Formula; Symmetry; experimental value; Method; Remark; Result
Rb3Ti3O(PO4)3(P2O7); Pca21; a = 18.297, b = 6.304, c = 14.794 Å (orthorhombic, single crystal, 296.15 K, single-crystal XRD, on the paper's own axes); B3LYP; -; "unit cell dimension a 18.557 angstrom; length of lattice vector b 6.347 angstrom; unit-cell parameter c 14.970 angstrom"
HfRh; Pm-3m; a = 3.227 Å (experimental value quoted from Pearson's Handbook); r²SCAN0; -; unit cell dimension a 3.266 angstrom
witherite (BaCO₃); -; a = 5.31 Å (oP20, on the paper's own axes); r²SCAN+rVV10; -; "unit cell dimension a 6.274 angstrom; length of lattice vector b 5.322 angstrom; unit-cell parameter c 8.931 angstrom"
C15 HfV2; Fd-3m; a = 7.412 Å (diffraction); optB86b-vdW; -; unit cell dimension a 7.250 angstrom
orthorhombic Ba₂Cu₃O₇Y; -; a = 3.813, b = 3.881, c = 11.63 Å (diffraction, on the paper's own axes); revPBE+D3; -; "unit cell dimension a 3.806 angstrom; length of lattice vector b 3.903 angstrom; unit-cell parameter c 11.611 angstrom"
NbS2Cl2; C2/m; a = 6.278, b = 11.091, c = 6.693 Å (crystal structure determination, on the paper's own axes); r²SCAN+D3; -; "unit cell dimension a 6.256 angstrom; length of lattice vector b 11.104 angstrom; unit-cell parameter c 6.665 angstrom; unit cell parameter beta 110.94 °"
RbBa2P5O15; Pc; -; PBE+D3; -; "unit cell dimension a 8.732 angstrom; length of lattice vector b 7.343 angstrom; unit-cell parameter c 13.934 angstrom; unit cell parameter beta 128.46 °"
Mn3O4; I41/amd; a = 8.14 Å (α, hausmannite, tetragonal, large F-centred cell, approximate, X-ray diffraction); optB88-vdW; -; "unit cell dimension a 5.752 angstrom; unit-cell parameter c 9.410 angstrom"
AgBiP₂S₆; P-1; a = 6.383, b = 7.144, c = 9.537 Å (single crystal, 298 K, single-crystal X-ray diffraction, on the paper's own axes); DFT (PBE); it relaxed far from the starting structure; "unit cell dimension a 6.520 angstrom; length of lattice vector b 7.666 angstrom; unit-cell parameter c 10.093 angstrom; angle between the b and c axes 96.64 °; unit cell parameter beta 89.49 °; unit-cell parameter γ 97.36 °"
millerite (NiS); R3m; a = 9.612 Å (millerite); OFR2; -; "unit cell dimension a 9.469 angstrom; unit-cell parameter c 3.122 angstrom"
B2 RhSc; -; a = 3.206 Å (experimental lattice constant quoted from earlier work); HSEsol; -; unit cell dimension a 3.177 angstrom
InO₃Tb; P6₃cm; a = 6.319, c = 12.295 Å (hexagonal YMnO3 type); r²SCAN+rVV10; -; "unit cell dimension a 6.291 angstrom; unit-cell parameter c 12.252 angstrom"
Dy4GaSbS9; Aea2; a = 13.476, b = 13.81, c = 14.011 Å (293 K, diffraction, on the paper's own axes); LAK; -; "unit cell dimension a 13.632 angstrom; length of lattice vector b 14.065 angstrom; unit-cell parameter c 14.304 angstrom"
RuO2; P42/mnm; a = 4.49, c = 3.106 Å; revTPSS; -; "unit cell dimension a 4.490 angstrom; unit-cell parameter c 3.119 angstrom"
SrCrO4; P21/c; a = 7.065, b = 7.376, c = 6.741 Å (monazite-type, P21/n setting, powder XRD, on the paper's own axes); revTPSS; -; "unit cell dimension a 6.735 angstrom; length of lattice vector b 7.426 angstrom; unit-cell parameter c 8.618 angstrom; unit cell parameter beta 126.28 °"
CoP; Pnma; a = 5.08, b = 3.28, c = 5.59 Å (powder X-ray diffraction, on the paper's own axes); HSE06+D3; -; "unit cell dimension a 4.961 angstrom; length of lattice vector b 3.166 angstrom; unit-cell parameter c 5.421 angstrom"
rhombohedral Br₆Cs₄Pb; -; a = 13.73, c = 17.32 Å (diffraction); vdW-DF3-opt2; -; "unit cell dimension a 13.556 angstrom; unit-cell parameter c 17.182 angstrom"
PrPt; Pnma; -; DFT (PBE); -; "unit cell dimension a 7.435 angstrom; length of lattice vector b 4.631 angstrom; unit-cell parameter c 5.778 angstrom"
IrSe₂; Pnma; a = 20.94, b = 3.74, c = 5.93 Å (diffraction, on the paper's own axes); r²SCAN-L; -; "unit cell dimension a 21.300 angstrom; length of lattice vector b 3.781 angstrom; unit-cell parameter c 6.019 angstrom"
InPd; Pm-3m; a = 3.249 Å (B2); DFT (PBE); -; unit cell dimension a 3.305 angstrom
B27-BTi; -; a = 6.14, c = 4.57 Å (polycrystal, Debye-Scherrer X-ray powder diffraction, on the paper's own axes); r²SCANh; -; "unit cell dimension a 6.087 angstrom; length of lattice vector b 3.039 angstrom; unit-cell parameter c 4.549 angstrom"
CdMoTeO6; P-421m; a = 5.284 Å (tetragonal); r²SCAN+D3; D3 may have made this false; "unit cell dimension a 5.264 angstrom; unit-cell parameter c 9.014 angstrom"
fcc Pb; -; a = 4.951 Å (fcc, 298 K); vdW-DF-cx; -; unit cell dimension a 4.942 angstrom
C14 Laves phase Fe₂Nb; -; a = 4.843, c = 7.9 Å (300 K, powder XRD); rVV10; -; "unit cell dimension a 4.793 angstrom; unit-cell parameter c 7.911 angstrom"